Calculated properties

| Crystal | Space group | Functional | Volume per atom [A^3/atom] | measured |
|---|---|---|---|---|
| TaCl4 | C2/m | GGA-PBEsol | 26.8 | volume 24.57 Å³/atom (diffraction) |